Formula, Symmetry, System, Method, Remark, Result, experiment
LaSnTe3, P4/nmm, -, GGA-PBEsol, -, magnetic moment 0.00 μB/atom, -
KAcTe2, R-3m, -, r2SCAN+rVV10, -, volume 40.8 Å³/atom, -
ScAuSi, P-6m2, -, r²SCAN, -, volume 17.7 Å³/atom, volume 17.42 Å³/atom (diffraction)
PbFeO3, R3, -, r2SCAN+U, -, largest atomic moment 3.94 μB; magnetisation 0.00 T; lead of parallel spins over the best other order -191 meV per magnetic atom, "PbFeO3 (charge-ordered orthorhombic perovskite superstructure, Cmcm): ordered moment 3.8 μB (for Fe, 2 K, neutron powder diffraction)"
AlOF (aluminum fluoride oxide), Pmn21, -, r²SCAN, -, shear modulus 67.5 GPa; Young's modulus 176 GPa, -
LiNi2Sn, Fm-3m, -, r2SCAN+rVV10, -, formation energy -0.23 eV/atom, -
NaHS, P21/m, -, HSE, -, theoretical band gap 4.49 eV, -
Ag2NiO2, C2/m, -, r²SCAN, -, density 8.52 g/cm³; energy above competing phases 35 meV/atom; cohesive energy 3.82 eV/atom; states at Fermi level 0.30 per eV per atom, -
Li2CdCl4, Cmmm, -, an optimally tuned hybrid with spin-orbit coupling, -, theoretical band gap 7.24 eV, -
KTl3UO5, P2/m, -, GGA-PBEsol, -, density 8.33 g/cm³, -
BaPb(OH)4, P2, -, r2SCAN+rVV10, -, formation energy -1.51 eV/atom, -
"Si: the Si(001) surface with 1 Ga and 3 H added, structure 1bc3eb", -, -, PBEsol, -, energy from the start 0.48 eV, -
BaAu2, P6/mmm, (10-12) face, GGA-PBE, -, work function 2.48 eV, -
TiSiO4, I41/amd, -, r²SCAN, -, volume 9.7 Å³/atom, -
Pr2NiAs2, P63/mmc, (10-10) face, "learned potential, on a structure that it relaxed and DFT didn't", -, "adsorption energy of C by a learned potential, which relaxed the structure 2.50 eV; adsorption energy of CH3 by a learned potential, which relaxed the structure -0.39 eV; adsorption energy of C less that of CH3 by a learned potential, which relaxed the structure 2.88 eV", -
"Cu2O with Na impurities at 10^18 cm⁻³, grown at 450 °C under conditions corresponding to 0.4 on a scale from anion-poor (0) to anion-rich (1)", -, -, r2SCAN, an upper limit, log10 of the compensating charge per cm³ 12, -